{"formula": "MoTe4Br", "sg": "P-1, no. 2", "case": "free-standing 2D crystal, 2-layer", "xc": "PBE+D3(BJ)", "EA [eV]": 4.00}
{"formula": "GaSe", "case": "sheet", "xc": "DFT-PBEsol", "EA [eV]": 3.78}
{"formula": "lead(IV) fluoride", "sg": "I4/mmm, no. 139", "case": "free-standing 2D crystal, 1L", "xc": "r2SCAN+rVV10", "EA [eV]": 7.76}
{"formula": "YSc2InN4 (100)", "sg": "I-4m2, no. 119", "case": "4.6 Å thin film", "xc": "DFT-PBEsol", "EA [eV]": 2.65}
{"formula": "lanthanum yttriate (11-20)", "sg": "P3m1, no. 156", "case": "7.6 Å thin film", "xc": "HSE06@PBE", "EA [eV]": 1.08}
{"formula": "LiNbO3-type lithium metatantalate (11-20)", "case": "5.1 Å thin film", "xc": "PW91", "EA [eV]": 2.55}
{"formula": "rock-salt SrTe", "sg": "Fm-3m", "case": "(110) surface, 7.1 Å film", "observed": "SrTe (Fm-3m): electron affinity 2.4 eV (temperature dependence of conductivity and thermionic emission)", "xc": "DFT-PBE", "EA [eV]": 2.82}
{"formula": "boron monophosphide", "case": "(110)-oriented slab, ≈10 Å thick, P → As substitution at the outermost P sites", "xc": "HSE06@PBE", "EA [eV]": 4.31}
{"formula": "Al4P2AsSb", "sg": "Cm", "case": "(010) surface, 8.1 Å film", "xc": "DFT-PBE", "EA [eV]": 4.23}
{"formula": "NaLiH4N2 (010)", "sg": "Fdd2, no. 43", "case": "8.4 Å thin film", "xc": "PBEsol+D3(BJ)", "EA [eV]": 1.69}
{"formula": "PbI2", "sg": "P63mc", "case": "sheet, 3 layers", "xc": "RPBE+D3", "EA [eV]": 3.38}
{"formula": "hexagonal cadmium(II) telluride (11-20)", "sg": "P6_3mc, no. 186", "case": "4.6 Å thin film", "observed": "CdTe (zinc blende, F-43m): electron affinity 4.28 eV (300 K)", "xc": "PBEsol+D3", "EA [eV]": 2.94}
{"formula": "InAlAsSb (11-20)", "sg": "R3m, no. 160", "case": "6.5 Å thin film", "xc": "revPBE+D3", "EA [eV]": 4.53}
{"formula": "Al2InGa3Sb6 (010)", "sg": "Cm, no. 8", "case": "13.1 Å thin film", "xc": "HSE03", "EA [eV]": 3.88}
{"formula": "layered hexagonal aluminium nitride (0001)", "case": "14.6 Å thin film", "observed": "AlN (P63mc): electron affinity 1.9 eV", "xc": "DFT (LDA)", "EA [eV]": 2.29}
{"formula": "BiSbSe2Te", "sg": "R-3m, no. 166", "case": "free-standing 2D crystal, 2-layer", "xc": "PBE+D3(BJ)", "EA [eV]": 4.74}